SnCdNa2Se3S (P1) by MACE-MPA-0 (machine-learned potential) → E_form -0.77 eV/atom
HfWO4 (I41md) by MACE-MPA-0 (machine-learned potential) → cell volume per atom 12.6 Å³/atom
ordered InSe2.5S0.5 (P1) by rVV10 → cell volume per atom 28.8 Å³/atom
CuNi2Y3 (P4/mmm) by PBEsol+DMFT → largest lasting magnetic moment of any d shell in the paramagnetic regime 0.064 μB, instantaneous d-shell moment (maximum over sites) 1.009 μB, mass enhancement factor 1.123
AuNbTi (P4/nmm), at 4 GPa by DFT-HSE06 → computed band-gap energy 0.00 eV
Ni3In (Pm-3m), -1% uniaxial strain along [110] by DFT-PBEsol (remark: without LO-TO splitting) → highest phonon wavenumber at q = 0 (without LO–TO splitting) 263 cm-1
AlLuY2S6 (R3) by DFT (LDA) → cell volume per atom 21.5 Å³/atom
AgCo2La (P4/mmm) by HSE12s → computed band-gap energy 0.00 eV
Ga5InBAs7 (R3m), uniaxially strained by -3% along [0001] by r2SCAN+rVV10 → cell volume per atom 21.7 Å³/atom
Ga2AsP (P-4m2), 3 + 3 superlattice by DFT (LDA) → computed band-gap energy 0.82 eV [experiment: Ga2AsP (alloy, F-43m): band gap 2.0 eV (300 K)]
CoInCu2Se4 (I-42m) by DFT (LDA) → DOS near EF (about ±0.2 eV) 0.612 states/eV per atom, spin polarisation of the electronic states near the Fermi level -2.51 %, maximum atom-resolved spin moment 1.819 μB
SnZnCu2S2Te2 (Fmm2), at 4 GPa by DFT-PBEsol → frequency of the lowest Γ-point optical mode (negative values denote imaginary frequencies) 41.60 cm-1